formula & symmetry & system & functional & remark & result & experiment \\
\hline
GaSe & P-6m2 & In substituting for Se (site 2 of 2), 1 in 16 & HSE06+D3(BJ) & - & calculated E_LUMO − E_HOMO 0.000 eV & - \\
IrPtNi3Al5 & P4mm, No. 99 & - & HSEsol & - & calculated Eg 0.0 eV & - \\
(100) CuO surface & I4/m, No. 87 & 6.8 Å thick film & r2SCAN & - & work function 4.7 eV & CuO (C2/c): work function 5.34 eV (photoelectric threshold of semiconductor, surface possibly not fully clean) \\
MgGa2HfO6 & R3 & neutral Mg-on-Ga antisite (site 1 of 2), 40-atom cell & DD-PBE0 & - & calculated E_LUMO − E_HOMO 0.000 eV; net magnetic moment of the simulation cell (spin only) 1 μ_B; maximum site-projected spin moment 0.130 μ_B & - \\
Ti2CdC & P63/mmc & neutral Ti vacancy, 32-atom cell, from the pure elements & SOGGA & doubtful: it includes the strain energy of another functional's geometry & energy of formation 4.8 eV & - \\
V7WMo4Pd4 & I4mm & - & PBEsol & - & average volume per atom 14 Å³ per atom & - \\
VNi2Ga & Fm-3m, No. 225 & - & r2SCAN & - & formation enthalpy -0.3 eV per atom & - \\
ScTl2BiS4 & P2/m & P substituting for S (6-fold site), 1 in 16 & r2SCAN & - & substitutional energy 2.2 eV & - \\
(110) Ti6N5 surface & C2/m, No. 12 & 12.8 Å thick film & PBEsol & - & work function 3.3 eV & - \\
Ba2CaF6 & Immm & (010) surface, 8.9 Å film & r²SCAN+SOC & - & CBM depth below vacuum 3.2 eV & - \\
ordered Sc0.625Al0.375N & P-4, No. 81 & neutral missing N atom (V_N) (next to 2 Al and 2 Sc), 32-atom simulation cell & rMS-RPBEl & - & net magnetic moment of the simulation cell (spin only) 0.998 μ_B; maximum site-projected spin moment 0.136 μ_B & - \\
Pd5Ag & P4/mmm, No. 123 & neutral missing Pd atom (V_Pd) (site 3 of 3), Pd-rich limit, 54-atom supercell & MACE-MPA-0 (machine-learned potential) & - & energy of formation 1.3 eV & - \\
YRh4Si2 & P4_2/mnm, No. 136 & neutral missing Si atom (V_Si), relative to the pure elements, supercell of 28 atoms & PET-OMAD-S (machine-learned potential) & - & energy of formation 3.7 eV & - \\
SrPtAs & I4_1md, No. 109 & - & r2SCAN & - & calculated Eg 0.0 eV & SrPtAs (P63/mmc): band gap 0 eV (a metal, no gap) \\
FeCo3Al2 & P4/mmm & neutral Fe vacancy, 24-atom cell & PBEsol+DMFT & - & largest screened d-shell local moment in the paramagnetic phase 2.501 μ_B; largest equal-time local magnetic moment of any d shell 2.734 μ_B & - \\
CsTl4I5 & Immm & (010) surface, 10.6 Å film & GAM & - & ionization energy 5.1 eV & - \\